First-principles data

compound, symmetry, case, method, result, observed
HfRuRhIn, #215, "(111) biaxial strain, ε = -1.5%", r²SCAN, length of lattice vector a 6.377 angstrom; mass density 12.74 g/cc; nearest-neighbor distance averaged over all atoms 2.733 angstrom; shortest Ru nearest-neighbour distance 2.712 angstrom; longest center-to-vertex distance in the Ru coordination polyhedron 2.803 angstrom; relative change in the (111) interplanar spacing 1.150 %, -
Fe6CoSi, P4/mmm, -, GGA-PBEsol, length of lattice vector a 3.941 angstrom; unit-cell edge length c 5.548 angstrom; mass density 8.134 g/cc; nearest-neighbor distance averaged over all atoms 2.410 angstrom; shortest Si nearest-neighbour distance 2.409 angstrom; longest center-to-vertex distance in the Si coordination polyhedron 2.409 angstrom, -
Ti2AlN, P63/mmc, +0.8% uniaxial strain along [0001], r²SCAN, length of lattice vector a 2.976 angstrom; unit-cell edge length c 13.72 angstrom; mass density 4.316 g/cc; nearest-neighbor distance averaged over all atoms 2.270 angstrom; shortest Ti nearest-neighbour distance 2.082 angstrom; longest center-to-vertex distance in the Ti coordination polyhedron 2.082 angstrom, "unstrained Ti2AlN (211 MAX phase, P63/mmc): a = 2.989, c = 13.614 Å; unstrained Ti2AlN (hexagonal H phase, P63/mmc): density 4.3 g/cm³ (calculated from lattice parameters)"
monoclinic SrBiO3, -, -, r²SCAN, length of lattice vector a 5.957 angstrom; b-axis length 6.140 angstrom; unit-cell edge length c 10.38 angstrom; mass density 7.355 g/cc; nearest-neighbor distance averaged over all atoms 2.225 angstrom; conventional unit cell angle β 125.0 degrees, "a = 5.948 Å (diffraction refinement in P21/n, on the paper's own axes)"
ZrPdAuIn, #216, "(111) biaxial strain, ε = +1%", r²SCAN, length of lattice vector a 6.704 angstrom; mass density 11.23 g/cc; nearest-neighbor distance averaged over all atoms 2.863 angstrom; shortest Zr nearest-neighbour distance 2.864 angstrom; longest center-to-vertex distance in the Zr coordination polyhedron 2.916 angstrom; relative change in the (111) interplanar spacing -0.824 %, -
AgCu2PTe4, #42, -, r²SCAN, length of lattice vector a 8.681 angstrom; b-axis length 8.684 angstrom; unit-cell edge length c 11.47 angstrom; mass density 5.964 g/cc; nearest-neighbor distance averaged over all atoms 2.572 angstrom, -
anticotunnite dimagnesium silicide, -, -0.8% [001] uniaxial strain, r²SCAN, length of lattice vector a 7.004 angstrom; b-axis length 4.191 angstrom; unit-cell edge length c 7.916 angstrom; mass density 2.192 g/cc; nearest-neighbor distance averaged over all atoms 2.668 angstrom; shortest Si nearest-neighbour distance 2.617 angstrom, unstrained Mg2Si (Fm-3m): density 1.94 g/cm³ (300 K)
FeRh4AuGa2, P4/mmm, -3% biaxial strain in the (001) plane, GGA-PBEsol, length of lattice vector a 3.935 angstrom; unit-cell edge length c 7.045 angstrom; mass density 12.24 g/cc; nearest-neighbor distance averaged over all atoms 2.599 angstrom; shortest Au nearest-neighbour distance 2.729 angstrom; longest center-to-vertex distance in the Au coordination polyhedron 2.782 angstrom, -